Computed values

In2GaP2Sb [Imm2] by DFT-LDA → calculated direct band gap 0.291 eV
lead zinc bismuth chloride (PbZnBiCl) [P-6m2], (0001) biaxial strain, ε_∥ = +2%, ε_⊥ = 0 by rev-vdW-DF2 → density of states within about 0.2 eV of the Fermi energy 0.285 states/eV per atom, average in-plane stress (tensile positive) 1.421 GPa
titanium oxide (TiO2) [Pnma], (001) biaxial strain, ε_∥ = -4.5%, ε_⊥ = 0 by GLLB-SC → calculated direct band gap 5.467 eV; vs experiment: unstrained TiO2 (anatase, I41/amd): smallest direct gap 3.5 eV
ScAl2N3 [P63mc], on the lattice of GaAl2N3 by DFT (r2SCAN) → hole eff. mass (directional harmonic avg.) 1.714 mₑ
titanium arsenide (TiAs) [Fm-3m], (001) in-plane biaxial strain of -4.5% by PET-OMat-S (machine-learned potential) → atomic volume 16.2 A^3/atom
ZrGeO4 [P2_12_12] by rigid-ion Morse (force field) → bulk modulus B_0 258 GPa; vs experiment: ZrGeO4 (I41/a): bulk modulus 238 GPa (high-pressure angle-dispersive powder X-ray diffraction)
As, sheet by hybrid DFT (HSE06) (remark: doubtful: this k-mesh is coarse for a metal) → CBM depth below vacuum 3.60 eV
beta-Si3N4, starting from the P63 structure by DFT (PBEsol) → low-frequency dielectric constant 8.2; vs experiment: static permittivity 7.9 (β, ceramic, 298 K)
TlGaSeTe [Fmmm], +1.6% uniaxial strain along [100], other dimensions held by optB86b-vdW (remark: doubtful: the k-points may have missed a band edge, or a crossing of bands) → calculated band-gap energy 0.37 eV
fluorite-type Al2Cu, (111) in-plane biaxial strain of +1% by DFT (PBE) → atomic volume 16.4 A^3/atom; vs experiment: unstrained Al2Cu (I4/mcm): volume 14.96 Å³/atom (diffraction)
hcp Ag [P63/mmc] by CHGNet 0.3.0 (machine-learned potential) → bulk modulus B_0 74 GPa; vs experiment: Ag (Fm-3m): bulk modulus 100 GPa (approximate value)
lead zirconium titanium oxide (Pb2ZrTiO6) [P4mm], (100) in-plane biaxial strain of -3.6% by DFT (PBE) → calculated direct band gap 2.195 eV
Ba2InSbSe5 [Cmc21], +2.25% uniaxial strain along [001], other dimensions held by PBE0@PBE → calculated direct band gap 2.656 eV
TiSiO4 [Pnc2] by rigid-ion Morse (force field) (remark: doubtful: it relaxed to a cell whose proportions differ from the given one's by over 8%) → Voigt–Reuss–Hill shear modulus 96.65 GPa, isotropic Young's modulus in the Voigt–Reuss–Hill (VRH) scheme 244.6 GPa
barium lanthanum silicide (BaLaSi4) [P2/m] by r2SCAN+D3(BJ) → density of states within about 0.2 eV of the Fermi energy 0.448 states/eV per atom
CaSnCl4 [P4/nmm], at 3 GPa by rev-vdW-DF2 → volumetric strain -9.954 %